Simulation summary

Formula & Symmetry & System & Theory & Theoretical band gap [eV] & experiment \\
\hline
MnBiO$_3$ & Pm$\bar{3}$m, cubic & - & SCAN+rVV10 & 0.00 & MnBiO3 (monoclinic distorted perovskite, C2/c): band gap = 0.9 eV (powder, soft X-ray emission and absorption) \\
ordered CrSeCl$_{0.5}$I$_{0.5}$ & Pmm2, orthorhombic & ε$_{biax}$ = +3% in the (001) plane & MVS & 0.00 & - \\
Cs$_3$TlF$_6$ & I4/mmm, tetragonal & - & DD-RSH-CAM & 8.51 & - \\
YRhP & I4$_1$md, tetragonal & - & HSE12s & 0.00 & - \\
tantalum arsenide & I4$_1$md, tetragonal & uniaxial strain ∥ [100]: -2% & DFT (PBEsol) & 0.00 & - \\
C2Br6Zn & P21/c & at 2 GPa & rev-vdW-DF2 & 2.18 & - \\
Zr$_2$BiN & P6$_3$/mmc, hexagonal & with the lattice vectors of Zr$_2$InN & TM & 0.00 & - \\
SrAuSn2 & Cmcm & -2% uniaxial strain along [100] & vdW-DF3-opt1 & 0.00 & - \\
Pt$_2$Ge$_3$ & P$\bar{3}$m1, trigonal & - & BLYP & 0.00 & - \\
OsPt4Ni3 & I4/mmm & - & AM05 & 0.00 & - \\
NaNCO & R3m, rhombohedral & - & r2SCAN meta-GGA & 4.99 & - \\
RuRh$_2$In$_3$ & I4/mmm, tetragonal & ε$_{biax}$ = +1.5% in the (001) plane & r2SCAN meta-GGA & 0.00 & - \\
NiMo$_2$Si$_2$ & C2/m, monoclinic & uniaxial strain ∥ [001]: -1% & DFT (PBEsol) & 0.00 & - \\
C$_8$H$_{14}$O$_4$ & P1, triclinic & - & HSE06+D3(BJ) & 6.80 & - \\
CsRb$_2$Ag$_3$As$_2$ & R$\bar{3}$m, rhombohedral & ε$_{biax}$ = -1.5% in the (0001) plane & HSE06 hybrid DFT & 1.93 & - \\
NaHS & Pmc21 & - & evGW0@r2SCAN & 6.08 & - \\